DFT results

monoclinic KLuMnWO$_6$ (P2$_1$, #4) | r2SCAN+U | theoretical electronic band gap: 2.70 eV
trigonal CeCrSbO$_6$ (P$\bar{3}$1c, #163) | r2SCAN+U | ρ: 6.04 g/cc | energy relative to competing phases: 41 meV per atom
monoclinic CsAg$_3$S$_2$ (C2/m, #12) | DD-r2SCANH with spin-orbit coupling | theoretical electronic band gap: 1.65 eV
monoclinic ZnSnSbAs (Cc, #9) | r2SCAN+rVV10 | enthalpy of formation: -0.15 eV atom⁻¹
Ga2SnO4 (Ama2) | HSE | theoretical direct band gap: 4.25 eV | theoretical E$_g$^SOC: 4.14 eV | ρ: 5.05 g/cc | energy relative to competing phases: 51 meV per atom
orthorhombic NaCu$_2$NbS$_4$ (Ama2, #40) | r²SCAN | enthalpy of formation: -0.89 eV atom⁻¹
Cd4Se3S (Pmn21), interstitial Li | the study of a defect (r2SCAN, against HSE06's band edges) | E$_f$(defect) at E$_F$ = (E$_V$ + E$_C$)/2 for the most favorable chemical potentials: -0.11 eV | interstitial formation energy at mid-gap (elemental reference): -1.56 eV
orthorhombic TmPt$_3$Si$_2$ (Imma, #74) | r²SCAN (remark: 4f moments left out; the magnetic order is undecided) | net magnetization: 0.05 μB per atom
monoclinic CoCr$_3$Te$_8$ (C2/m, #12) | r2SCAN+rVV10 | net magnetization: 0.00 μB per atom
hexagonal BaPt (P6$_3$/mmc, #194) | r²SCAN | enthalpy of formation: -0.85 eV atom⁻¹
orthorhombic Ho$_2$CoC (Immm, #71) | r²SCAN | volume per atom: 19.9 Å³ per atom
famatinite-type InGa3P4 (I-42m), (110) surface | r²SCAN | γ$_{surf}$: 0.85 J m⁻²
triclinic K$_2$B$_4$O$_5$(OH)$_4$·H$_2$O (P$\bar{1}$, #2) | r²SCAN | volume per atom: 10.2 Å³ per atom [measured: volume 10.28 Å³/atom (diffraction)]
stannite-type Cu$_2$HgSiTe$_4$, (001) face | RPBE (remark: relaxed again to a volume 9% larger than its try's) | ΔE$_{ads}$(CO) at the RPBE level: -0.46 eV
rhombohedral ZnInAsTe (R3m, #160), temperature: 300 | Boltzmann equation in r2SCAN+rVV10 | r2SCAN BTE lattice thermal conductivity at 300 K, averaged over x, y and z: 12.28 W/m·K | minimum over directions of the lattice thermal conductivity κ$_l$ at 300 K from r2SCAN Boltzmann transport: 10.56 W/m·K | κ$_L$ anisotropy (max/min) at 300 K from the r²SCAN phonon BTE: 1.24 | average phonon broadening relative to mode frequency at 300 K from the BTE with the r2SCAN functional: 1.60 % | proportion of κ$_L$ due to wave-like phonon tunnelling at 300 K (Boltzmann equation, r2SCAN): 1.00 %
tetragonal Ag$_2$BeSiSe$_4$ (I$\bar{4}$, #82) | DD-RSH-CAM with spin-orbit coupling | theoretical electronic band gap: 2.86 eV